B2NP (space group P-4m2); r2SCAN; a-axis length 2.904 Å; c lattice constant 8.164 Å; crystallographic density Dx 3.213 g/cc; average nearest-neighbor distance 1.751 Å; min. N–1NN distance 1.675 Å; distance from N to its farthest first-shell neighbor 1.690 Å
AlBN2 (space group Pmc21), at a pressure of 2 GPa; r2SCAN; a-axis length 2.817 Å; lattice constant b 4.993 Å; c lattice constant 4.544 Å; crystallographic density Dx 3.420 g/cc; average nearest-neighbor distance 1.655 Å; min. Al–1NN distance 1.831 Å
NbNi2 (space group Fmmm); r2SCAN; a-axis length 4.467 Å; lattice constant b 4.468 Å; c lattice constant 7.812 Å; crystallographic density Dx 8.960 g/cc; average nearest-neighbor distance 2.583 Å; Nb–neighbour distance averaged over the 10 closest atoms 2.590 Å
In7PAs6 (space group R3m); r2SCAN; a-axis length 4.300 Å; c lattice constant 73.70 Å; crystallographic density Dx 5.422 g/cc; average nearest-neighbor distance 2.625 Å; min. As–1NN distance 2.637 Å; distance from As to its farthest first-shell neighbor 2.646 Å
VPd7 (space group I4/mmm); r2SCAN; a-axis length 3.906 Å; c lattice constant 15.33 Å; crystallographic density Dx 11.31 g/cc; average nearest-neighbor distance 2.693 Å; min. V–1NN distance 2.670 Å; distance from V to its farthest first-shell neighbor 2.762 Å
CaY2O4 (space group Cmcm); r2SCAN; a-axis length 3.299 Å; lattice constant b 10.99 Å; c lattice constant 10.88 Å; crystallographic density Dx 4.744 g/cc; average nearest-neighbor distance 2.251 Å; Ca–neighbour distance averaged over the 2 closest atoms 2.293 Å
MnCo2Sn3 (space group Cmmm), +2% biaxial strain in the (100) plane; r2SCAN; a-axis length 5.455 Å; lattice constant b 9.025 Å; c lattice constant 4.449 Å; crystallographic density Dx 8.019 g/cc; average nearest-neighbor distance 2.655 Å; min. Sn–1NN distance 2.636 Å
Ag2CdSiSe2Te2 (space group C2); PBEsol; a-axis length 13.42 Å; lattice constant b 6.041 Å; c lattice constant 6.014 Å; crystallographic density Dx 5.797 g/cc; average nearest-neighbor distance 2.483 Å; conventional unit-cell parameter β 115.3 degrees
ordered Mg0.5Cd0.25Zn0.25Te0.5Se0.5 (space group Pmm2); r2SCAN; a-axis length 4.343 Å; lattice constant b 8.781 Å; c lattice constant 6.132 Å; crystallographic density Dx 4.541 g/cc; average nearest-neighbor distance 2.597 Å
MoSeTe (space group R3m), ε_biax = -1.5% in the (0001) plane; rev-vdW-DF2; a-axis length 3.374 Å; c lattice constant 20.46 Å; crystallographic density Dx 7.471 g/cc; average nearest-neighbor distance 2.597 Å; min. Mo–1NN distance 2.537 Å; distance from Mo to its farthest first-shell neighbor 2.718 Å
ordered Sn0.125Si0.875 (space group R3m), ε_biax = -3% in the (0001) plane; r2SCAN; a-axis length 3.825 Å; c lattice constant 39.35 Å; crystallographic density Dx 3.151 g/cc; average nearest-neighbor distance 2.358 Å; min. Sn–1NN distance 2.481 Å; distance from Sn to its farthest first-shell neighbor 2.585 Å
Ba2LaNbO6 (space group R-3), ε_biax = +1.6% in the (0001) plane; r2SCAN; a-axis length 6.257 Å; c lattice constant 14.58 Å; crystallographic density Dx 6.073 g/cc; average nearest-neighbor distance 2.202 Å; min. Nb–1NN distance 2.013 Å; distance from Nb to its farthest first-shell neighbor 2.013 Å
SrAu4ZnIn (space group I-4m2); PBEsol; a-axis length 7.099 Å; c lattice constant 5.462 Å; crystallographic density Dx 12.74 g/cc; average nearest-neighbor distance 2.806 Å
Zr2TiS3H3Br3 (space group Cm); r2SCAN+D3(BJ); a-axis length 6.021 Å; lattice constant b 10.43 Å; c lattice constant 6.870 Å; crystallographic density Dx 4.581 g/cc; average nearest-neighbor distance 2.271 Å; conventional unit-cell parameter β 107.0 degrees
ZrNbV4 (space group F-43m), -0.5% [111] uniaxial strain; r2SCAN; a-axis length 7.226 Å; crystallographic density Dx 6.829 g/cc; average nearest-neighbor distance 2.690 Å; min. V–1NN distance 2.542 Å; distance from V to its farthest first-shell neighbor 2.566 Å; mean transverse strain ε_trans 0.257 %
Ni3InSn2 (space group P6/mmm), ε_biax = -3% in the (0001) plane; r2SCAN; a-axis length 5.118 Å; c lattice constant 4.303 Å; crystallographic density Dx 8.986 g/cc; average nearest-neighbor distance 2.576 Å; min. Sn–1NN distance 2.610 Å; distance from Sn to its farthest first-shell neighbor 2.610 Å
Mo2ReS5Te (space group Cm); r2SCAN+D3(BJ); a-axis length 17.02 Å; lattice constant b 3.206 Å; c lattice constant 6.588 Å; crystallographic density Dx 6.387 g/cc; average nearest-neighbor distance 2.411 Å; conventional unit-cell parameter β 105.5 degrees
MgLa2SiO6 (space group R-3); r2SCAN; a-axis length 5.399 Å; c lattice constant 13.14 Å; crystallographic density Dx 6.399 g/cc; average nearest-neighbor distance 1.961 Å
La2O2Se (space group P-3m1), at 2 GPa; r2SCAN; a-axis length 4.062 Å; c lattice constant 7.122 Å; crystallographic density Dx 6.345 g/cc; average nearest-neighbor distance 2.542 Å; min. O–1NN distance 2.399 Å; distance from O to its farthest first-shell neighbor 2.427 Å [experiment: La2O2Se (hexagonal La2O3 type, P-3m1) at ambient pressure: a = 4.07, c = 7.124 Å]
ordered Zr0.25Ti0.75Te2 (space group R-3m); r2SCAN+D3(BJ); a-axis length 7.629 Å; c lattice constant 20.70 Å; crystallographic density Dx 5.995 g/cc; average nearest-neighbor distance 2.786 Å
RaSr2Se3 (space group P-3m1), ε_biax = +2% in the (11-20) plane; r2SCAN; a-axis length 4.616 Å; c lattice constant 11.47 Å; crystallographic density Dx 5.094 g/cc; average nearest-neighbor distance 3.213 Å; min. Se–1NN distance 3.180 Å; distance from Se to its farthest first-shell neighbor 3.411 Å
ScSnSbTe4 (space group R3m); r2SCAN+rVV10; a-axis length 4.270 Å; c lattice constant 41.66 Å; crystallographic density Dx 6.026 g/cc; average nearest-neighbor distance 2.979 Å
TaNb2N3 (space group P63/mmc); r2SCAN; a-axis length 2.963 Å; c lattice constant 16.78 Å; crystallographic density Dx 10.64 g/cc; average nearest-neighbor distance 2.205 Å
ZrPtGe (space group F-43m), at a pressure of 6 GPa; r2SCAN; a-axis length 6.099 Å; crystallographic density Dx 10.51 g/cc; average nearest-neighbor distance 2.641 Å; min. Zr–1NN distance 2.641 Å; distance from Zr to its farthest first-shell neighbor 2.641 Å; volume change -3.450 %
hexagonal Ni3Sn; r2SCAN; a-axis length 5.246 Å; c lattice constant 4.206 Å; crystallographic density Dx 9.767 g/cc; average nearest-neighbor distance 2.539 Å [experiment: a = 5.286, c = 4.249 Å (hexagonal)]
Cu2CdSnS2Te2 (space group Fmm2), at a pressure of 2 GPa; r2SCAN; a-axis length 8.263 Å; lattice constant b 8.290 Å; c lattice constant 11.52 Å; crystallographic density Dx 5.703 g/cc; average nearest-neighbor distance 2.423 Å
ZrNi4Ga (space group F-43m); r2SCAN; a-axis length 6.731 Å; crystallographic density Dx 8.620 g/cc; average nearest-neighbor distance 2.509 Å
copper aluminium ditelluride (space group R3m), +4.5% [1-100] uniaxial strain; r2SCAN; a-axis length 4.410 Å; c lattice constant 20.65 Å; crystallographic density Dx 5.119 g/cc; average nearest-neighbor distance 2.581 Å; min. Cu–1NN distance 2.563 Å; distance from Cu to its farthest first-shell neighbor 2.683 Å [experiment: unstrained CuAlTe2 (chalcopyrite, I-42d): density 5.5 g/cm³]
ordered In0.4Ga0.2Al0.4P (space group I-4m2); r2SCAN; a-axis length 3.982 Å; c lattice constant 28.30 Å; crystallographic density Dx 3.761 g/cc; average nearest-neighbor distance 2.414 Å; min. Ga–1NN distance 2.385 Å; distance from Ga to its farthest first-shell neighbor 2.385 Å
Mg5HgO6 (space group C2/m); HSE06; a-axis length 5.341 Å; lattice constant b 9.196 Å; c lattice constant 5.323 Å; crystallographic density Dx 5.657 g/cc; average nearest-neighbor distance 2.067 Å; conventional unit-cell parameter β 110.2 degrees
hexagonal InFeO3 (space group P63/mmc); r2SCAN (remark: not the ground state); a-axis length 3.354 Å; c lattice constant 12.19 Å; crystallographic density Dx 6.113 g/cc; average nearest-neighbor distance 2.017 Å; min. Fe–1NN distance 1.937 Å; distance from Fe to its farthest first-shell neighbor 2.007 Å [experiment: a = 3.326, c = 12.191 Å (298 K, synchrotron X-ray powder diffraction)]
CeCuGe (space group P63/mmc), ε_biax = -0.8% in the (0001) plane; PBEsol; a-axis length 4.166 Å; c lattice constant 7.818 Å; crystallographic density Dx 7.807 g/cc; average nearest-neighbor distance 2.637 Å; min. Ce–1NN distance 3.099 Å; distance from Ce to its farthest first-shell neighbor 3.099 Å [experiment: unstrained CeCuGe (P63/mmc): a = 4.302, c = 7.919 Å (diffraction)]